DFT results

r²SCAN run on tetragonal CrBe8Ge3Si4P16 (I-4) finished: volume = 17 Å^3/atom
HSE run on tetragonal ordered Sr4In0.5Al5.5O12Se (P-4) finished: volume = 18 Å^3/atom
r²SCAN run on monoclinic YWN2 (C2/m) finished: volume = 12 Å^3/atom
r2SCANh run on trigonal Ni3AlO6 (P-3m1) finished: volume = 10 Å^3/atom
r²SCAN run on hexagonal Sc4SiN3 (P63/mmc) finished: volume = 13 Å^3/atom
r2SCAN+rVV10 run on Zr2Cu (I4/mmm) finished: volume = 19 Å^3/atom [experiment: volume 19.33 Å³/atom (diffraction)]
r²SCAN run on cubic PrCu4Ag (F-43m) finished: volume = 16 Å^3/atom
r²SCAN run on silver hollandite (AgMn4O8) finished: volume = 10 Å^3/atom
HSE run on NaReO4 (I41/a) finished: volume = 14 Å^3/atom
r2SCAN+rVV10 run on orthorhombic Sr3Bi2O (Cmcm) finished: volume = 31 Å^3/atom
GGA-PBEsol run on orthorhombic Ba4InSbO8 (Cmmm) finished: volume = 16 Å^3/atom
r²SCAN run on cubic Eu2Ru2O7 (Fd-3m) finished: volume = 12 Å^3/atom
r²SCAN run on monoclinic Ta6W3Re (P21/m) finished: volume = 17 Å^3/atom
r²SCAN run on orthorhombic Pb2MgO5 (Cmcm) finished: volume = 15 Å^3/atom
r2SCAN+rVV10 run on BaBS3 (P1) finished: volume = 25 Å^3/atom
r2SCAN+U run on rhombohedral CaScTi(PO4)3 (R3c) finished: volume = 13 Å^3/atom
r²SCAN run on cubic Zr3GaC4 (Pm-3m) finished: volume = 13 Å^3/atom
r2SCAN+rVV10 run on Pb4Sn11WTe16 (I4/mmm) finished: volume = 32 Å^3/atom
r²SCAN run on cubic RhPt7 (Fm-3m) finished: volume = 15 Å^3/atom
HSE run on hexagonal Ba2ZrNb2O9 (P63/mmc) finished: volume = 15 Å^3/atom
r²SCAN run on orthorhombic SrSnS3 (Pnma) finished: volume = 23 Å^3/atom
r²SCAN run on orthorhombic CuGaSeS (I212121) finished: volume = 20 Å^3/atom
r²SCAN run on monoclinic K2ZrTe3 (P21/c) finished: volume = 37 Å^3/atom
r²SCAN run on Ti4VN4 (I4/m) finished: volume = 10 Å^3/atom